Simulation summary

Task: estimate the r²SCAN result for C$_{4}$MoNb$_{3}$ in R-3m.
Answer: density of states N(E) averaged over approximately E$_{F}$ ± 0.2 eV 0.391 states/eV per atom, G$_{Hill}$ 207.4 GPa, polycrystalline Young's modulus (Hill) 511.5 GPa, c$_{11}$ 581.8 GPa, c$_{12}$ 172.8 GPa and c$_{13}$ 204.3 GPa

Task: estimate the r²SCAN result for Al$_{4}$PtRu$_{3}$ in R-3m ((0001) in-plane biaxial strain of +1.5%) (remark: doubtful: the average over energy may be far from the value at the Fermi level itself, and can even change the other way).
Answer: density of states N(E) averaged over approximately E$_{F}$ ± 0.2 eV 0.315 states/eV per atom

Task: estimate the HSE06 result for Au$_{2}$Ba$_{2}$Zn in C2/m ((001) in-plane biaxial strain of +1.6%).
Answer: density of states N(E) averaged over approximately E$_{F}$ ± 0.2 eV 0.579 states/eV per atom

Q: What does PBEsol+SOC give for AlCo$_{5}$ in P-62m?
A: The density of states N(E) averaged over approximately E$_{F}$ ± 0.2 eV is 1.268 states/eV per atom, the highest spin moment of any atom is 1.381 μB and the maximum absolute m$_{orb}$ over all atomic sites is 0.073 μB.

Q: What does r²SCAN give for CSi4 in Imm2 (+4.5% biaxial strain in the (001) plane) (remark: doubtful: the k-mesh, or the interpolation on it, may be too coarse)?
A: The density of states N(E) averaged over approximately E$_{F}$ ± 0.2 eV is 0.036 states/eV per atom.

Task: estimate the rVV10 result for CoCuNi$_{2}$Sn$_{4}$ in P3m1 (+1.12% shear, axes [0001] and [11-20]).
Answer: density of states N(E) averaged over approximately E$_{F}$ ± 0.2 eV 0.588 states/eV per atom

Q: What does PBEsol give for Ta3Pt5 in Cmmm?
A: The density of states N(E) averaged over approximately E$_{F}$ ± 0.2 eV is 0.683 states/eV per atom.

Task: estimate the r2SCAN-L result for AlCoPtTi in F-43m.
Answer: density of states N(E) averaged over approximately E$_{F}$ ± 0.2 eV 0.270 states/eV per atom, ⟨v$_{F}$⟩ 2.817 10⁵ m/s, spin polarization around the Fermi energy 69.23 % and highest spin moment of any atom 1.540 μB

Task: estimate the HSE06 result for TaF4 in I4/mmm.
Answer: density of states N(E) averaged over approximately E$_{F}$ ± 0.2 eV 0.243 states/eV per atom

Q: What does LAK give for Al$_{6}$TiW in C2/m (uniaxial [100] strain of +0.5%)?
A: The density of states N(E) averaged over approximately E$_{F}$ ± 0.2 eV is 0.179 states/eV per atom.

Task: estimate the PBEsol result for C15 Ni$_{2}$Pu (remark: doubtful).
Answer: density of states N(E) averaged over approximately E$_{F}$ ± 0.2 eV 2.343 states/eV per atom

Task: estimate the MN15-L result for Co$_{4}$MnTi in F-43m (remark: doubtful).
Answer: density of states N(E) averaged over approximately E$_{F}$ ± 0.2 eV 0.968 states/eV per atom, spin polarization around the Fermi energy -59.69 % and highest spin moment of any atom 4.020 μB

Task: estimate the vdW-DF3-opt1 result for Mo$_{5}$Ti in Cmmm.
Answer: density of states N(E) averaged over approximately E$_{F}$ ± 0.2 eV 0.479 states/eV per atom

Task: estimate the PBEsol result for CoCu$_{4}$Zr in F-43m.
Answer: density of states N(E) averaged over approximately E$_{F}$ ± 0.2 eV 0.839 states/eV per atom, spin polarization around the Fermi energy -33.94 % and highest spin moment of any atom 0.746 μB

Q: What does v2-sregTM give for CoIrRhV in Pmmm?
A: The density of states N(E) averaged over approximately E$_{F}$ ± 0.2 eV is 0.558 states/eV per atom and the ⟨v$_{F}$⟩ is 4.268 10⁵ m/s.

Task: estimate the r2SCAN+rVV10 result for Al$_{3}$Ni$_{4}$W in I4/mmm ([001] axis strained by +2%, remaining dimensions unchanged).
Answer: density of states N(E) averaged over approximately E$_{F}$ ± 0.2 eV 0.524 states/eV per atom, strain energy 3.948 meV atom⁻¹ and uniaxial tensile stress (negative in compression) 5.067 GPa

Q: What does PBEsol give for Cu$_{7}$Ir in P4/mmm?
A: The density of states N(E) averaged over approximately E$_{F}$ ± 0.2 eV is 0.478 states/eV per atom.

Q: What does rMS-RPBEl give for C$_{3}$GeSi in Imm2 (external pressure of 7.5 GPa)?
A: The density of states N(E) averaged over approximately E$_{F}$ ± 0.2 eV is 0.072 states/eV per atom.

Task: estimate the PBEsol result for Hf2TiN in Cmmm.
Answer: density of states N(E) averaged over approximately E$_{F}$ ± 0.2 eV 0.607 states/eV per atom and ⟨v$_{F}$⟩ 3.287 10⁵ m/s

Q: What does r²SCAN give for B$_{4}$Ta$_{3}$ in Immm ([001] axis strained by +1.5%, remaining dimensions unchanged)?
A: The density of states N(E) averaged over approximately E$_{F}$ ± 0.2 eV is 0.252 states/eV per atom, the strain energy is 4.117 meV atom⁻¹ and the uniaxial tensile stress (negative in compression) is 8.422 GPa.

Q: What does LDA give for C$_{3}$NbTa$_{2}$V in Cm (at the lattice parameters of Ta$_{2}$HfVC$_{3}$)?
A: The density of states N(E) averaged over approximately E$_{F}$ ± 0.2 eV is 0.466 states/eV per atom.

Task: estimate the WC result for La3Cu in Cmcm.
Answer: density of states N(E) averaged over approximately E$_{F}$ ± 0.2 eV 1.190 states/eV per atom

Q: What does HLE17 give for CuO$_{2}$Sr in Cmmm (at the lattice parameters of SrAgO$_{2}$)?
A: The density of states N(E) averaged over approximately E$_{F}$ ± 0.2 eV is 0.445 states/eV per atom.

Q: What does rev-vdW-DF2 give for CuPd$_{7}$ in I4/mmm (at the lattice parameters of Ag$_{7}$Cu)?
A: The density of states N(E) averaged over approximately E$_{F}$ ± 0.2 eV is 1.802 states/eV per atom.

Q: What does WC give for Li$_{8}$Pt in I4/mmm?
A: The density of states N(E) averaged over approximately E$_{F}$ ± 0.2 eV is 0.392 states/eV per atom.

Task: estimate the optPBE-vdW result for AlGe$_{3}$Ni$_{4}$Y$_{2}$ in P-4m2.
Answer: density of states N(E) averaged over approximately E$_{F}$ ± 0.2 eV 0.609 states/eV per atom

Q: What does PBEsol give for FePt in R-3m?
A: The density of states N(E) averaged over approximately E$_{F}$ ± 0.2 eV is 0.764 states/eV per atom, the ⟨v$_{F}$⟩ is 4.432 10⁵ m/s, the spin polarization around the Fermi energy is -49.30 %, the highest spin moment of any atom is 2.828 μB and the element-resolved orbital moment for the most magnetic element is 0.093 μB.
When FePt (P4/mmm) is measured, the ordered moment is 2.8 μB (for Fe).

Task: estimate the rSCAN result for Ba2IrO4 in I4/mmm.
Answer: density of states N(E) averaged over approximately E$_{F}$ ± 0.2 eV 0.520 states/eV per atom

Task: estimate the WC result for SbTaZr$_{2}$ in P4/mmm.
Answer: density of states N(E) averaged over approximately E$_{F}$ ± 0.2 eV 0.594 states/eV per atom and ⟨v$_{F}$⟩ 4.084 10⁵ m/s

Q: What does PBEsol give for AsBiFe$_{2}$NSr$_{2}$ in Cm?
A: The density of states N(E) averaged over approximately E$_{F}$ ± 0.2 eV is 0.629 states/eV per atom, the spin polarization around the Fermi energy is -3.61 % and the highest spin moment of any atom is 1.625 μB.

Task: estimate the SCAN+rVV10 result for HgInPdPt in Pmmm.
Answer: density of states N(E) averaged over approximately E$_{F}$ ± 0.2 eV 0.411 states/eV per atom and ⟨v$_{F}$⟩ 7.152 10⁵ m/s

Task: estimate the PBEsol result for δ′-niobium nitride in P6$_{3}$/mmc (uniaxial [11-20] strain of -1.5%).
Answer: density of states N(E) averaged over approximately E$_{F}$ ± 0.2 eV 0.199 states/eV per atom, ⟨v$_{F}$⟩ 4.684 10⁵ m/s, strain energy 3.881 meV atom⁻¹ and uniaxial tensile stress (negative in compression) -8.057 GPa